{"formula": "Sn2Si5Ge", "sg": "P3m1", "case": "+1% uniaxial strain parallel to [11-20]", "xc": "MACE-MPA-0 (machine-learned potential)", "volume [A^3/atom]": 24.5}
{"formula": "ZrSiGe2", "sg": "P3m1", "xc": "PBEsol", "volume [A^3/atom]": 24.8}
{"formula": "In2PSb", "sg": "P3m1", "xc": "LDA", "volume [A^3/atom]": 29.1}
{"formula": "Pd2PtIrSi4", "sg": "Pm", "xc": "PET-OMat-S (machine-learned potential)", "volume [A^3/atom]": 15.0}
{"formula": "CdZn2CaO4", "sg": "Pm", "xc": "SevenNet-0 (machine-learned potential)", "volume [A^3/atom]": 14.4}
{"formula": "Ti2HfBaO7", "sg": "Imma", "xc": "PBEsol", "volume [A^3/atom]": 12.1}
{"formula": "SnPbSe2", "sg": "P4mm", "xc": "rev-vdW-DF2", "volume [A^3/atom]": 28.0}
{"formula": "SnCoAg2", "sg": "Fm-3m", "xc": "SevenNet-0 (machine-learned potential)", "volume [A^3/atom]": 17.7}
{"formula": "Mo2Se3Te", "sg": "P3m1", "case": "+0.75% uniaxial strain parallel to [0001]", "xc": "PBE+D3(BJ)", "volume [A^3/atom]": 20.9}
{"formula": "Zr3SiO8", "sg": "C2/m", "xc": "rigid-ion Morse (force field)", "volume [A^3/atom]": 11.6}
{"formula": "GaInSe2", "sg": "P63mc", "case": "biaxial ε_∥ = -1%, (0001) plane", "xc": "PBE+D3(BJ)", "volume [A^3/atom]": 26.4}
{"formula": "CdYRbN2", "sg": "P222", "case": "biaxial ε_∥ = -1.2%, (100) plane", "xc": "PBEsol", "volume [A^3/atom]": 23.6}
{"formula": "Ta2LiKO6", "sg": "R32", "case": "at 4 GPa", "xc": "SevenNet-0 (machine-learned potential)", "volume [A^3/atom]": 12.0}
{"formula": "SnInLi2", "sg": "Fm-3m", "case": "at 2 GPa", "xc": "LDA", "volume [A^3/atom]": 17.5}
{"formula": "Hg3SeTe2", "sg": "P3m1", "case": "-1.2% uniaxial strain parallel to [0001]", "xc": "PBEsol", "volume [A^3/atom]": 32.5}
{"formula": "TiNbPt4Al2", "sg": "P4/mmm", "xc": "PBE", "volume [A^3/atom]": 15.6}
{"formula": "Ru2PbSrO6", "sg": "I-42m", "case": "biaxial ε_∥ = +1.6%, (100) plane", "xc": "PBE", "volume [A^3/atom]": 12.7}
{"formula": "SnTiCa2O6", "sg": "Pmm2", "xc": "PBE", "volume [A^3/atom]": 13.0}
{"formula": "TlTe", "sg": "I4/mcm", "xc": "LDA", "volume [A^3/atom]": 30.1, "experiment": "TlTe (P42/nmc): volume = 31.97 Å³/atom (diffraction)"}
{"formula": "Hg2Mg2SeTe3", "sg": "Fmm2", "xc": "PET-OMAD-S (machine-learned potential)", "volume [A^3/atom]": 32.2}
{"formula": "Zn3SSe2", "sg": "I-4m2", "case": "-3% uniaxial strain parallel to [001]", "xc": "MACE-MPA-0 (machine-learned potential)", "volume [A^3/atom]": 22.4}
{"formula": "Co3MgO4", "sg": "P3m1", "xc": "PBEsol", "remark": "not the ground state", "volume [A^3/atom]": 11.2}
{"formula": "WN", "sg": "P63mc", "case": "+1% uniaxial strain along [0001]", "xc": "PBEsol", "volume [A^3/atom]": 10.0, "experiment": "unstrained WN (P-6m2): volume = 10.23 Å³/atom (diffraction)"}
{"formula": "Zn8S5Se3", "sg": "P3m1", "case": "+2% biaxial strain in the (0001) plane", "xc": "PBEsol", "volume [A^3/atom]": 21.0}